When Ge₂Li₄SSe₅ (P1) is calculated with r2SCAN, the calculated band gap is 2.01 eV.
When Cs₄O₆SeW (P3) is calculated with LAK, the calculated band gap is 2.84 eV.
We ran r2SCAN on the (001) facet of ordered CoGe₀.₅Si₀.₅ (P2₁) (9.1 Å film) and found that its calculated band gap is 0.00 eV.
We ran GLLB-SC on the (100) facet of β-gallia (C2/m) (11.8 Å film) and found that its calculated band gap is 4.88 eV. In the lab, bulk Ga2O3 (β, C2/m) shows an optical gap of 4.7 eV (single crystal, (100) face, UV transmission).
We ran PBE+D3(BJ) on a sheet of BiSbSe₃ (R3m) (3 layers) and found that its calculated band gap is 0.26 eV.
When AlAs₂Ga₂Sb (I-4m2) is calculated with HSE06@PBE, the calculated band gap is 0.80 eV.
We ran HSE06 on Li₂O₅SiZr (P4/nmm) and found that its calculated band gap is 6.58 eV.
We ran HSE06@PBE on MgZnF4 (I41md) and found that its calculated band gap is 7.25 eV.
When a sheet of Cl₅IMg₃ (P31m) (1 layer) is calculated with HSE06@PBE, the calculated band gap is 6.15 eV.
We ran B3LYP on the scandium tantalum niobium oxide Sc₂TaNbO₈ (Immm) and found that its calculated band gap is 4.03 eV.
We ran rVV10 on ordered Sn₀.₃₇₅Si₀.₆₂₅ (I-42m) and found that its calculated band gap is 0.00 eV.
When the (101) facet of TlSe-type thallium indium selenide (7.8 Å film) is calculated with PBE, the calculated band gap is 1.33 eV. Experiment gives bulk TlInSe2 (I4/mcm) a band gap of 1.1 eV.
When a sheet of tin lead oxide SnPbO₂ (P4/nmm) (2 layers) is calculated with PBE, the calculated band gap is 1.72 eV.
When WSTe (R3m) is calculated with SCAN, the calculated band gap is 0.78 eV.
We ran HSE06@PBE on the (100) facet of gallium aluminum arsenide Ga₂AlAs₃ (Imm2) (4.1 Å film) and found that its calculated band gap is 2.46 eV.
We ran r2SCAN+rVV10 on the magnesium cadmium zinc oxide MgCdZnO₃ (Cm) and found that its calculated band gap is 1.20 eV.
When the (11-20) facet of wurtzite gallium(III) antimonide (8.6 Å film) is calculated with PBEsol, the calculated band gap is 0.92 eV. In experiments on GaSb (P63mc), the band gap is 0.84 eV (nanostructure, monochromated valence EELS onset).
We ran WC on the cesium tantalum telluride CsTaTe₃ (P6₃/mmc) and found that its calculated band gap is 0.00 eV.
We ran PBE0@PBE on the (110) surface of zinc-blende GaP (F-43m) (7.7 Å film) and found that its calculated band gap is 2.53 eV. In experiments on bulk GaP (zinc-blende, F-43m), the band gap is 2.3 eV (indirect).
We ran LDA on the (110) surface of AuCdSb (F-43m) (11.8 Å film) and found that its calculated band gap is 0.00 eV.
We ran HSE06@PBE on the (11-20) facet of ordered Cd₀.₅Hg₀.₅S (P3m1) (8.4 Å film) and found that its calculated band gap is 2.13 eV.
We ran PBEsol on intermetallic Au₂CuSn₃ (P-3m1) and found that its calculated band gap is 0.00 eV.
We ran PBE on the (10-10) surface of hcp Au (P63/mmc) (5.0 Å film) and found that its calculated band gap is 0.00 eV. Experimentally, bulk Au (phase not stated) has a band gap of 0 eV (a metal, no gap).
When a (001) film of cadmium monoxide (CdO) (about 12 Å thick, with Fe for the outermost Cd) is calculated with PBEsol, the calculated band gap is 0.00 eV.